| compound | symmetry | case | theory | result | measured |
|---|---|---|---|---|---|
| ZrNbMo2N4 | P2/m | (001) plane strained biaxially by +1.5% | PBEsol | density of states within about 0.2 eV of the Fermi level 0.341 states/eV per atom; energy relative to the unstrained cell 9.237 meV/atom; mean in-plane stress, positive in tension 9.038 GPa | - |
| LaPt2Si2 | I4/mmm | on the lattice of LuPt2Si2 | PBEsol | mean distance to the nearest neighbour 2.516 Å; mean distance from the La site to its 16 nearest neighbours 3.157 Å | - |
| Te-I | - | +1% [1-100] uniaxial strain | PBE+D3(BJ) | volume 32.1 Å³ per atom | unstrained Te (P3121): volume = 34.00 Å³/atom (diffraction) |
| SrAsFeSnO6 | R3 | - | PET-OMat-S (machine-learned potential) | bulk modulus 78 GPa | - |
| BC2N | P222_1 | (010) plane strained biaxially by -0.8% | GW (G0W0 from PBEsol) | computed band gap 3.54 eV | unstrained BC2N (phase not stated): band gap = 2.0 eV |
| Sc2InAlO6 | R3 | lattice fixed to that of Sc2GaAlO6 | LAK | computed band gap 5.16 eV | - |
| Cu2ZnSnS4 | I-4 | - | revPBE | energy of formation -0.42 eV per atom | formation enthalpy = -0.606 eV per atom (at 298 K, by reaction calorimetry from simple sulphides) |
| ScAlB2N4 | Pm | - | PBEsol | volume 8.5 Å³ per atom | - |